Simulation summary

At the DFT (PBEsol) level, Na₂Te (space group No. 225) shows a calculated minimum vertical band gap of 2.025 eV. According to DFT (PBEsol), zinc blende InP has a cell volume per atom of 25.3 Å^3/atom. Experiment gives InP (F-43m) a volume of 25.03 Å³/atom (diffraction). At the DFT (PBEsol) level, TaNbN (space group No. 129) shows a basal-plane ρλ of 6.778 10⁻¹⁶ Ω m², a product of resistivity and electron mean free path along the c direction of 30.53 10⁻¹⁶ Ω m², a Voigt-Reuss-Hill Poisson ratio ν_VRH of 0.307, a polycrystalline longitudinal sound velocity of 5.934 km/s, a S-wave velocity of the polycrystalline material of 3.132 km/s and a θD from elastic constants of 445.1 K. At the DFT (PBEsol) level, rock salt SrS (space group No. 225) shows an electron effective mass m* of 0.40 m0. At the DFT (PBE) level, Na3LiCl4 (space group Pm-3m) (remark: doubtful: the cell and its end members may not have kept one structure) shows a mixing enthalpy with respect to Fm3̄m LiCl and Fm3̄m NaCl of 25.45 meV per atom. According to DFT (r2SCAN), YGaN2 (space group P-4m2) (at 7.5 GPa) has a calculated minimum vertical band gap of 2.348 eV. At the DFT (PBEsol) level, TaNbMoC2 (space group R3m) (on the lattice of TaVMoC2) shows a density of states within about 0.2 eV of the Fermi energy of 0.443 states/eV per atom, a ħω_p (directional average) of 6.017 eV, an intraband plasma energy for polarisation parallel to the basal plane of 5.591 eV, a free-carrier plasma energy in the c direction of 6.789 eV, a direction-averaged resistivity scaling figure of merit (ρ0λ) of 8.466 10⁻¹⁶ Ω m² and a basal-plane ρλ of 9.269 10⁻¹⁶ Ω m². At the DFT (PBEsol) level, breithauptite (NiSb) shows a direction-averaged resistivity scaling figure of merit (ρ0λ) of 9.689 10⁻¹⁶ Ω m², a basal-plane ρλ of 9.429 10⁻¹⁶ Ω m², a product of resistivity and electron mean free path along the c direction of 10.25 10⁻¹⁶ Ω m², a Voigt-Reuss-Hill Poisson ratio ν_VRH of 0.309, a polycrystalline longitudinal sound velocity of 4.805 km/s and a S-wave velocity of the polycrystalline material of 2.524 km/s. At the DFT (PBEsol) level, rock salt PbS (starting from the Pmmn structure) shows a cell volume per atom of 25.6 Å^3/atom. When it is measured, the volume is 25.98 Å³/atom (200 K, diffraction). According to DFT (PBEsol), SiGe (space group Pmma) (-1.5% biaxial strain in the (001) plane) has a G_VRH of 56.95 GPa, a VRH Young's modulus of 140.6 GPa, an energy relative to the unstrained structure of 4.673 meV per atom, a mean in-plane stress (negative in compression) of -2.374 GPa, a Voigt-Reuss-Hill Poisson ratio ν_VRH of 0.234 and a polycrystalline longitudinal sound velocity of 6.400 km/s. At the DFT (PBEsol) level, carobbiite (KF) shows a Voigt-Reuss-Hill Poisson ratio ν_VRH of 0.271, a polycrystalline longitudinal sound velocity of 4.757 km/s, a S-wave velocity of the polycrystalline material of 2.667 km/s and a θD from elastic constants of 332.8 K. In the lab, it shows a Poisson's ratio of 0.274 (298 K), a longitudinal speed of sound of 4.64 km/s (298 K), a transverse speed of sound of 2.571 km/s (rock salt, 295 K, Hill average of single-crystal constants, ultrasonic pulse) and a Debye temperature of 336 K (calorimetric, low-temperature limit). At the DFT (r2SCAN) level, Ru₂GeHf (space group No. 123) (remark: doubtful) shows a density of states within about 0.2 eV of the Fermi energy of 0.280 states/eV per atom. According to PET-OMAD-S (machine-learned potential), Ta₂RuCu (space group No. 99) has a bulk elastic modulus of 218 GPa. At the PBE+D3(BJ) level, WSeTe (space group No. 160) shows a formation enthalpy of -0.28 eV atom⁻¹. At the MACE-MPA-0 (machine-learned potential) level, alpha′-Ag₃In ((001) plane strained biaxially by -1.5%) shows an energy relative to the unstrained structure of 1.623 meV per atom and a mean in-plane stress (negative in compression) of -0.963 GPa. At the PET-OMat-S (machine-learned potential) level, W₂N (space group No. 141) shows a cell volume per atom of 12.3 Å^3/atom. According to RPBE, PbZnS₂ (space group No. 115) has a cell volume per atom of 28.3 Å^3/atom. At the DFT (PBEsol) level, rock salt ZrC (space group No. 225) shows a dimensionless electron–phonon coupling λel-ph of 0.172 and an average distance an electron travels between collisions at room temperature of 22.15 nm. At the DFT (r2SCAN) level, NiAs-type SnCu (6 GPa) shows a calculated electronic band gap of 0.00 eV. At the DFT (PBEsol) level, ordered Sn₀.₅Si₀.₅O₂ (space group No. 65) shows a formation enthalpy of -2.15 eV atom⁻¹. According to DFT (PBEsol), Sc₂GaN₃ (space group No. 164) has a mass density of 5.267 g cm⁻³, an average nearest-neighbour interatomic distance of 2.185 Å, a cell length a of 3.128 Å, a c-axis length of 7.503 Å and a mean distance between the gallium site and the 6 closest atoms of 2.157 Å. At the DFT-LDA level, cubic Ca₃PCl₃ shows a Voigt-Reuss-Hill Poisson ratio ν_VRH of 0.238, a polycrystalline longitudinal sound velocity of 6.042 km/s, a S-wave velocity of the polycrystalline material of 3.541 km/s and a θD from elastic constants of 403.6 K. According to PET-OMAD-S (machine-learned potential), AgScO₂ (space group No. 194) has a cell volume per atom of 13.5 Å^3/atom. According to DFT (PBEsol), B20 CoSi (remark: without LO-TO splitting) has a highest phonon wavenumber at q = 0 (without LO–TO splitting) of 441 cm^-1. Measurements on it find a highest zone-centre phonon of 423.4 cm⁻¹ (B20 cubic, single crystal, 40 K, inelastic neutron scattering). According to PBE0@PBE, antifluorite Rb₂S (space group No. 225) has a calculated electronic band gap of 3.75 eV. At the DFT (PBEsol) level, CrB-type NbB (space group No. 63) shows a density of states within about 0.2 eV of the Fermi energy of 0.234 states/eV per atom, an average Fermi velocity of 5.955 10⁵ m/s, a ħω_p (directional average) of 4.889 eV and a direction-averaged resistivity scaling figure of merit (ρ0λ) of 13.92 10⁻¹⁶ Ω m². According to DFT (PBEsol), matlockite-type BaFI (space group P4/nmm) (remark: doubtful) has a hole conductivity effective mass (directional harmonic mean) of 0.868 m0. According to MACE-MPA-0 (machine-learned potential), ScAg₂ (space group No. 139) has a cell volume per atom of 19.2 Å^3/atom. At the AM05 level, NaInO₂ (space group No. 166) (biaxially strained by +3.6% in the (0001) plane, cell otherwise fixed) shows an energy relative to the unstrained structure of 26.23 meV per atom and a mean in-plane stress (negative in compression) of 8.919 GPa. At the DFT (PBE) level, rutile-type RuO₂ (under uniaxial strain of +0.75% in the [110] direction) shows a density of states within about 0.2 eV of the Fermi energy of 0.568 states/eV per atom, an energy relative to the unstrained structure of 0.811 meV per atom and a longitudinal stress in uniaxial tension (+) or compression (−) of 3.045 GPa. According to DFT (r2SCAN), Li4SeS (space group P4/mmm) has a mixing enthalpy with respect to Fm3̄m Li₂S and Fm3̄m Li₂Se of 6.548 meV per atom. At the DFT (PBEsol) level, Li₇Mg (space group No. 187) shows a calculated electronic band gap of 0.00 eV.